{"formula": "rhombohedral CrF3Fe2O3", "sg": "R-3", "xc": "r2SCAN+U", "formation energy per atom [eV per atom]": -2.23}
{"formula": "CeAuSn", "sg": "F-43m", "xc": "r²SCAN", "formation energy per atom [eV per atom]": -0.89}
{"formula": "CrB-type SiSr", "sg": "Cmcm", "xc": "GGA-PBE", "formation energy per atom [eV per atom]": -0.47, "experiment": "formation enthalpy = -103.4 kJ/mol (powder, 298 K, Knudsen effusion mass spectrometry and weight loss)"}
{"formula": "monoclinic I3La3Os", "sg": "P21/m", "xc": "r2SCAN+rVV10", "formation energy per atom [eV per atom]": -1.23}
{"formula": "rhombohedral AgAu3LuY3", "sg": "R-3m", "case": "no spin", "xc": "r²SCAN", "formation energy per atom [eV per atom]": -0.77}
{"formula": "Mg2Ag5Ga3", "sg": "R-3m", "xc": "GGA-PBE", "formation energy per atom [eV per atom]": -0.11}
{"formula": "Li5AgS3", "sg": "Imm2", "xc": "r2SCANh", "formation energy per atom [eV per atom]": -1.29}
{"formula": "orthorhombic F5IPb3", "sg": "Pmn21", "xc": "GGA-PBE", "formation energy per atom [eV per atom]": -2.04}
{"formula": "rhombohedral AgBrCr2Se3", "sg": "R-3m", "xc": "GGA-PBE", "formation energy per atom [eV per atom]": -0.44}
{"formula": "cubic Nb2S4Zn", "sg": "Fd-3m", "case": "no spin", "xc": "r2SCAN+rVV10", "formation energy per atom [eV per atom]": -1.04}
{"formula": "monoclinic Cl4W", "sg": "C2/m", "xc": "r²SCAN", "formation energy per atom [eV per atom]": -1.05, "experiment": "formation enthalpy = -443.1 kJ/mol (298 K)"}
{"formula": "cubic Ni16Si7Y6", "sg": "Fm-3m", "xc": "r²SCAN", "formation energy per atom [eV per atom]": -0.66}
{"formula": "Sr2GeO4", "sg": "P21/c", "xc": "r²SCAN", "formation energy per atom [eV per atom]": -2.75}
{"formula": "rhombohedral La2Rh17", "sg": "R-3m", "xc": "r²SCAN", "formation energy per atom [eV per atom]": -0.16}
{"formula": "Sr3CaMnO5", "sg": "C2/m", "xc": "r2SCAN+U", "formation energy per atom [eV per atom]": -2.81}
{"formula": "Cu2AlBS4", "sg": "I-42m", "xc": "HSE", "formation energy per atom [eV per atom]": -0.67}
{"formula": "buetschliite-type K2MnO6Se2", "xc": "GGA-PBE", "formation energy per atom [eV per atom]": -1.30}
{"formula": "Hf2PoBr6", "sg": "C2/m", "xc": "r2SCAN+rVV10", "formation energy per atom [eV per atom]": -1.39}
{"formula": "orthorhombic CrO6U", "sg": "Ama2", "xc": "r2SCAN+U", "formation energy per atom [eV per atom]": -2.44}
{"formula": "glaserite-type Tl2MoO4", "sg": "P-3m1", "xc": "r²SCAN", "formation energy per atom [eV per atom]": -1.67}
{"formula": "cubic AgCoCs2I6", "sg": "Fm-3m", "case": "no spin", "xc": "r²SCAN", "formation energy per atom [eV per atom]": -0.80}
{"formula": "Cs2SnI2Br4", "sg": "Imm2", "xc": "r2SCAN+rVV10", "formation energy per atom [eV per atom]": -1.32}
{"formula": "hexagonal BiEuPd", "sg": "P63mc", "xc": "r²SCAN", "formation energy per atom [eV per atom]": -0.83}
{"formula": "tetragonal As2BaSr2", "sg": "I-42d", "xc": "r²SCAN", "formation energy per atom [eV per atom]": -1.32}
{"formula": "tetragonal C8Ge2U9", "sg": "I4/mmm", "xc": "GGA-PBE", "formation energy per atom [eV per atom]": -0.13}
{"formula": "orthorhombic Br4CaNa2", "sg": "Cmmm", "xc": "GGA-PBE", "formation energy per atom [eV per atom]": -1.79}
{"formula": "LaHBr2", "sg": "P63/mmc", "xc": "r2SCAN+rVV10", "formation energy per atom [eV per atom]": -1.83}
{"formula": "Na2BiSb", "sg": "P21/c", "xc": "r2SCAN+rVV10", "formation energy per atom [eV per atom]": -0.39}
{"formula": "triclinic CrF6Zr", "sg": "P-1", "xc": "r2SCAN+U", "formation energy per atom [eV per atom]": -3.52}
{"formula": "FePt3H", "sg": "Pm-3m", "xc": "r²SCAN", "formation energy per atom [eV per atom]": -0.08}
{"formula": "hexagonal Hf2HgSe", "sg": "P63/mmc", "xc": "r²SCAN", "formation energy per atom [eV per atom]": -0.61}
{"formula": "hexagonal Ga2LaRu3", "sg": "P6/mmm", "case": "no spin", "xc": "r²SCAN", "formation energy per atom [eV per atom]": -0.34}